compound & space group & theory & remark & result & experimental value \\
\hline
Si2SO3 & C2, monoclinic & WC & - & energy of mixing from SiS2 and SiO2 in the I-42d structure 67.38 meV/atom & - \\
PtSSe & C2/m & rVV10 & - & energy of formation -0.39 eV/atom & - \\
sodium gadolinium selenide NaGdSe2 & R-3m, rhombohedral & HSE06 hybrid DFT & - & calculated band gap 2.39 eV & - \\
HfTiN2O & I4mm, tetragonal & WC & - & energy of formation -2.33 eV/atom & - \\
Ti2HfRh3 & P4/mmm & r2SCAN meta-GGA & - & energy of formation -0.83 eV/atom & - \\
δ-WN & P-6m2 & DFT (PBEsol) & - & volume 10.1 Å³/atom & volume 10.23 Å³/atom (diffraction) \\
W2SnSeS4Te & Cm & HSE06 hybrid DFT & - & calculated band gap 0.76 eV & - \\
strontium zinc silicide SrZnSi3 & I4mm, tetragonal & PET-OMAD-S (machine-learned potential) & without LO-TO splitting & top optical phonon 351 cm-1 & - \\